DFT-HSE06 predicts that the (11-20) face of GaAlNP in P3m1 (8.9 Å film) has a calculated smallest direct gap of 1.422 eV.
HSEsol gives the (11-20) face of ordered Cd0.5Hg0.5Se0.5Te0.5 in P3m1 (4.5 Å film) a calculated smallest direct gap of 2.543 eV.
HSEsol gives BiSbSe2I2 in P21/m a calculated smallest direct gap of 1.928 eV.
DFT-HSE06 predicts that the (111) face of cubic barium fluoride in Fm-3m (7.2 Å film) has a calculated smallest direct gap of 7.740 eV. Experimentally, bulk BaF2 (fluorite, Fm-3m) has a smallest direct gap of 11.0 eV (single crystal, Γ15-Γ1 interband transition, above exciton peak, reflection spectra).
HSE06@PBE gives a 2D sheet of ordered SnS0.25Se0.5Te0.25 in Pm (1 layer) a calculated smallest direct gap of 1.022 eV.
HSE06@PBE gives the (001) surface of rutile SnO2 in P42/mnm (6.4 Å film) a calculated smallest direct gap of 2.446 eV. In experiments on bulk SnO2 (rutile, P42/mnm), the band gap is 3.7 eV.
HSE06@PBE gives the (100) face of LiC in Immm (7.3 Å film) a calculated smallest direct gap of 4.891 eV.
HSE06@PBE predicts that a 2D sheet of skippenite (Bi2Se2Te) (1 layer) has a calculated smallest direct gap of 1.913 eV. In experiments on bulk Bi2Se2Te (alloy, R-3m), the band gap is 0.25 eV (ARPES at 10-80 K).